Computed values

[r²SCAN] GaZnMn2 [P4/mmm, #123]: cell volume per atom = 14 Å^3/atom
[r2SCAN+rVV10] C26H22CuN8O12 [P-1]: cell volume per atom = 10 Å^3/atom
[r2SCAN+U] K2PuBr4Cl2 [C2/m]: cell volume per atom = 34 Å^3/atom
[r²SCAN] Sn2AgPdLa [I-4m2, #119]: cell volume per atom = 24 Å^3/atom
[r²SCAN] AlSr [Pmmn, #59]: cell volume per atom = 30 Å^3/atom
[r2SCAN+U] Co3Cu3Te2O12 [I213, #199]: cell volume per atom = 11 Å^3/atom
[r²SCAN] Ga5Ir2Sr5 [C2/m, #12]: cell volume per atom = 28 Å^3/atom
[r²SCAN] Ca2LaAgS4 [P2/m]: cell volume per atom = 24 Å^3/atom
[r²SCAN] Ag8Cu4La [I4/mmm, #139]: cell volume per atom = 17 Å^3/atom
[r²SCAN] Ga2ZnSrSi [Imm2, #44]: cell volume per atom = 20 Å^3/atom
[r²SCAN] Al7Ga6Y4 [Im-3m, #229]: cell volume per atom = 19 Å^3/atom
[r2SCAN+rVV10] C14H10Cl4FeO2S7 [P-1, #2]: cell volume per atom = 14 Å^3/atom [experiment: volume = 14.71 Å³/atom (296 K, diffraction)]